Computed values

Al, +2% uniaxial strain along [111] | PET-OMAD-S (machine-learned potential) | volume: 16.3 Å³/atom [observed: unstrained Al (Fm-3m): volume 16.60 Å³/atom (diffraction)]
Ga3P2Sb in P3m1 | PET-OMat-S (machine-learned potential) | volume: 23.7 Å³/atom
Na3Cl2I in P-6m2 | WC | theoretical smallest direct gap: 2.563 eV
NaLaMn2O6 in P4/mmm, spins alternating (001) planes | DFT-PBEsol | density: 5.786 g/cm³ | mean distance to the nearest neighbour: 2.007 Å
TiO2 (anatase), -2.25% uniaxial strain along [001], other dimensions held | PET-OMat-S (machine-learned potential) (remark: without LO-TO splitting) | highest zone-center phonon: 614 cm-1 [observed: unstrained TiO2 (anatase, I41/amd): highest zone-centre phonon 639 cm⁻¹ (powder, Raman)]
CuGe2SnO5 in P3m1 | rev-vdW-DF2 | density: 5.095 g/cm³ | mean distance to the nearest neighbour: 2.021 Å | lattice constant a: 3.174 Å | lattice constant c: 15.22 Å | mean distance from the Cu site to its 3 nearest neighbours: 1.833 Å
WRe3B8 in Imm2, +2.4% biaxial strain in the (001) plane | DFT-PBEsol | density of states within about 0.4 eV of the Fermi level: 0.268 states/eV per atom | energy relative to the unstrained cell: 26.36 meV/atom | mean in-plane stress, positive in tension: 19.10 GPa
FeCoB2 in I-4m2 | AM05 (remark: doubtful: it includes the strain energy of another functional's geometry) | formation energy: -0.47 eV/atom
WSe3 in Pm-3m | TPSS | volume: 30.0 Å³/atom
SnSi3Ge4 in P-43m, -1.5% biaxial strain in the (111) plane | B3PW91 | theoretical band gap: 1.30 eV
InAl2As3 in C222 | DFT-PBEsol | lattice constant a: 5.811 Å | lattice constant b: 17.42 Å | lattice constant c: 5.809 Å | density: 4.446 g/cm³ | mean distance to the nearest neighbour: 2.491 Å | shortest distance from Al to its first shell of neighbours: 2.464 Å
LuV in R-3m, on the lattice of ScV | DFT-PBEsol (remark: doubtful) | mean distance to the nearest neighbour: 2.897 Å | mean distance from the Lu site to its 12 nearest neighbours: 2.901 Å
GaInAsSb in R3m | rev-vdW-DF2 | density of states within about 0.2 eV of the Fermi level: 0.139 states/eV per atom
TmTbNi8Cd2 in R3m | DFT-PBE | lattice constant a: 4.956 Å | lattice constant c: 24.23 Å
MnFe2 in C2/m, -0.75% uniaxial strain along [100] | DFT-PBEsol (remark: doubtful) | magnetic moment: 0.00 μB/atom
VNbSe4 in Cmmm | DFT (LDA) (remark: doubtful: it includes the strain energy of another functional's geometry) | formation energy: -0.63 eV/atom
Sc2InN3 in P-3m1, +2% biaxial strain in the (0001) plane | DFT (LDA) | energy relative to the unstrained cell: 13.10 meV/atom | mean in-plane stress, positive in tension: 9.008 GPa
CoNi3B2 in Fmm2 | DFT-PBE | lattice constant a: 4.236 Å | lattice constant b: 7.038 Å | lattice constant c: 7.043 Å | density: 8.119 g/cm³ | mean distance to the nearest neighbour: 2.124 Å | shortest distance from Co to its first shell of neighbours: 2.124 Å
SnSSe in C2/m, -2% uniaxial strain along [010] | DFT (LDA) | energy relative to the unstrained cell: 3.223 meV/atom | uniaxial stress, positive in tension: -2.216 GPa
In3P2As in P3m1 | PBE+D3(BJ) | volume: 26.7 Å³/atom
InGa3As2Sb2 in P3m1, +1.6% biaxial strain in the (0001) plane | DFT-PBE | strain normal to the (0001) plane: -0.610 %
InAlN2 in P3m1 | PW91 | electron effective mass: 0.12 m_e
Ti2Ni2AlP in R3m | PET-OMat-S+D3(BJ) (machine-learned potential) | bulk modulus: 149 GPa
HfSSe in P2/m, +2.25% biaxial strain in the (100) plane, other dimensions held | PBE+D3(BJ) | mean distance to the nearest neighbour: 2.602 Å | shortest distance from S to its first shell of neighbours: 2.561 Å | longest distance from S to its first shell of neighbours: 2.568 Å
Si2GeO6 in C2, -1.5% biaxial strain in the (001) plane | DFT-PBE | energy relative to the unstrained cell: 1.680 meV/atom | mean in-plane stress, positive in tension: -1.233 GPa
Cu2PbZrTe4 in Pm | PET-OMat-S (machine-learned potential) (remark: without LO-TO splitting) | highest zone-center phonon: 183 cm-1
stannite Ag2ZnSnTe4, -3% uniaxial strain along [001] | DFT-PBEsol | energy relative to the unstrained cell: 2.392 meV/atom | uniaxial stress, positive in tension: -0.763 GPa
Hg2STe in R3m | MACE-MPA-0 (machine-learned potential) | lowest optical phonon at the zone centre (negative if imaginary): 23.06 cm⁻¹
Ti3V2CN4 in R-3m | MACE-MPA-0 (machine-learned potential) | shear modulus (Hill average): 127.3 GPa | Young's modulus (Hill average): 325.1 GPa | elastic constant C11: 387.5 GPa | elastic constant C12: 149.9 GPa | elastic constant C13: 175.8 GPa | elastic constant C33: 405.9 GPa
Mg2CeCu9 in P6_3/mmc | revPBE (remark: doubtful: it includes the strain energy of another functional's geometry) | formation energy: -0.09 eV/atom
VN in P6_3/mmc, -3% biaxial strain in the (0001) plane | DFT (r2SCAN) | density of states within about 0.2 eV of the Fermi level: 0.338 states/eV per atom | mean Fermi velocity: 3.229 10⁵ m/s | energy relative to the unstrained cell: 34.75 meV/atom | mean in-plane stress, positive in tension: -22.89 GPa
HfZr3O8 in P-4m2, +2% uniaxial strain along [110] | HSE06@PBE | theoretical smallest direct gap: 6.065 eV